* wurtzite InN: GFN1-xTB (tight binding) lowest optical phonon frequency at Γ (imaginary shown as negative) 67.91 cm^-1
* ordered CdSe0.75Te0.25 (space group P3m1), +3% axial strain in the [0001] direction: DFT-LDA lowest optical phonon frequency at Γ (imaginary shown as negative) 25.65 cm^-1
* anti-Ruddlesden–Popper Ca4Bi2O, +3% axial strain in the [001] direction: GGA-PBEsol lowest optical phonon frequency at Γ (imaginary shown as negative) -72.42 cm^-1
* vacancy-ordered double perovskite Cs2SnCl6 (space group Fm-3m), +2% biaxial strain in the (001) plane, other dimensions held: GGA-PBE lowest optical phonon frequency at Γ (imaginary shown as negative) 29.84 cm^-1, ε∞ (isotropic average) 2.621, polarization-averaged long-wavelength refractive index 1.619; vs lab value: unstrained Cs2SnCl6 (cubic, Fm-3m): refractive index 1.672 (at 589 nm)
* Cd5ZnS5Se (space group P3m1): Stillinger-Weber (force field) lowest optical phonon frequency at Γ (imaginary shown as negative) 41.11 cm^-1
* ordered W0.5Mo0.5S2 (space group P-6m2), 0.5 GPa: GFN1-xTB (tight binding) lowest optical phonon frequency at Γ (imaginary shown as negative) 24.08 cm^-1
* AlB4As5 (space group R3m): PET-MAD-S 1.6 (machine-learned potential) lowest optical phonon frequency at Γ (imaginary shown as negative) 71.44 cm^-1
* ordered In0.5Ga0.5P0.5As0.5 (space group P-4m2), -2.4% (110) biaxial strain: GGA-PBE lowest optical phonon frequency at Γ (imaginary shown as negative) 50.96 cm^-1
* romarchite (SnO), -3% (001) biaxial strain: PBE+D3(BJ) lowest optical phonon frequency at Γ (imaginary shown as negative) 117.2 cm^-1
* 2H-NbS2, 6 GPa: PBE+D3(BJ) lowest optical phonon frequency at Γ (imaginary shown as negative) 21.55 cm^-1
* ordered GaP0.25As0.5Sb0.25 (space group Cm), in the In4PAs2Sb lattice: PET-MAD-S 1.6+D3(BJ) (machine-learned potential) lowest optical phonon frequency at Γ (imaginary shown as negative) 67.00 cm^-1
* Cu2In2SeS3 (space group C2): PET-MAD-S 1.6 (machine-learned potential) lowest optical phonon frequency at Γ (imaginary shown as negative) 60.62 cm^-1
* SnSi7 (space group Pm): DFT-LDA lowest optical phonon frequency at Γ (imaginary shown as negative) 31.85 cm^-1
* ZnAl (space group R-3m), +3% (0001) biaxial strain, out-of-plane dimension fixed: PBE+D3 lowest optical phonon frequency at Γ (imaginary shown as negative) 87.64 cm^-1
* NaMgF3 (space group Pnma), +0.75% (001) biaxial strain: GGA-PBEsol lowest optical phonon frequency at Γ (imaginary shown as negative) 89.02 cm^-1, ε∞ (isotropic average) 1.985, polarization-averaged long-wavelength refractive index 1.409; vs lab value: unstrained NaMgF3 (Pnma): refractive index 1.364 (at 589 nm, 298 K, mean refractive index in sodium light)
* IrRh (space group P4/mmm), -2.25% (001) biaxial strain, out-of-plane dimension fixed: PET-OMAD-S (machine-learned potential) lowest optical phonon frequency at Γ (imaginary shown as negative) 196.7 cm^-1
* ordered MoS1.75Se0.25 (space group R3m): SevenNet-l3i5 (machine-learned potential) lowest optical phonon frequency at Γ (imaginary shown as negative) 39.21 cm^-1
* B2 NiAl, +3.6% axial strain in the [001] direction: MACE-MPA-0 (machine-learned potential) lowest optical phonon frequency at Γ (imaginary shown as negative) 268.4 cm^-1
* rutile-type ZrO2: rigid-ion Morse (force field) lowest optical phonon frequency at Γ (imaginary shown as negative) 145.7 cm^-1
* Ir2Cu (space group I4/mcm): PET-OMat-S (machine-learned potential) lowest optical phonon frequency at Γ (imaginary shown as negative) 60.20 cm^-1
* montroydite (HgO), sheared by +1.5% between the [001] and [100] axes: PBE+D3(BJ) lowest optical phonon frequency at Γ (imaginary shown as negative) 35.56 cm^-1, ε∞ (isotropic average) 6.159, polarization-averaged long-wavelength refractive index 2.482; vs lab value: unstrained HgO (montroydite, orthorhombic, Pnma): refractive index 2.5 (at 589 nm, single value)
* CsNaMnH6 (space group F-43m): GGA-PBE lowest optical phonon frequency at Γ (imaginary shown as negative) -306.9 cm^-1
* CoCu2Ag (space group P2/m): EAM (force field) lowest optical phonon frequency at Γ (imaginary shown as negative) 50.78 cm^-1
* ordered YSc0.5In0.5N2 (space group Cm), +2% (001) biaxial strain, out-of-plane dimension fixed: GGA-PBEsol lowest optical phonon frequency at Γ (imaginary shown as negative) 90.31 cm^-1
* ordered Al0.5In0.5 (space group P4/mmm), +1.5% axial strain in the [001] direction: PET-OMat-S (machine-learned potential) (remark: doubtful: it relaxed to a cell whose proportions differ from the given one's by over 8%) lowest optical phonon frequency at Γ (imaginary shown as negative) 74.68 cm^-1
* SiGe7 (space group Pmm2): GFN1-xTB (tight binding) lowest optical phonon frequency at Γ (imaginary shown as negative) 60.26 cm^-1
* PbSnO3 (space group Amm2), +2.25% (010) biaxial strain: DFT-LDA lowest optical phonon frequency at Γ (imaginary shown as negative) -81.21 cm^-1
* Ta2MoIn (space group Fm-3m): PET-OMat-S (machine-learned potential) lowest optical phonon frequency at Γ (imaginary shown as negative) 85.19 cm^-1
* Al3As2Bi (space group P3m1): GGA-PBE lowest optical phonon frequency at Γ (imaginary shown as negative) 42.71 cm^-1
* zinc blende SiC, +3% (111) biaxial strain, out-of-plane dimension fixed: GGA-PBEsol lowest optical phonon frequency at Γ (imaginary shown as negative) 724.3 cm^-1, ε∞ (isotropic average) 7.236, polarization-averaged long-wavelength refractive index 2.690, Δn (ne − no) -0.047; vs lab value: unstrained SiC (3C, F-43m): electronic permittivity 6.5; unstrained SiC (moissanite, P63mc): size of the birefringence 0.043 (synthetic); unstrained SiC (β, F-43m): refractive index 2.647 (at 589 nm)
* AuBiIn (space group F-43m): PET-OMAD-S (machine-learned potential) lowest optical phonon frequency at Γ (imaginary shown as negative) 91.87 cm^-1
* Ga5AlSb6 (space group Pm): PET-OMat-S (machine-learned potential) lowest optical phonon frequency at Γ (imaginary shown as negative) 43.51 cm^-1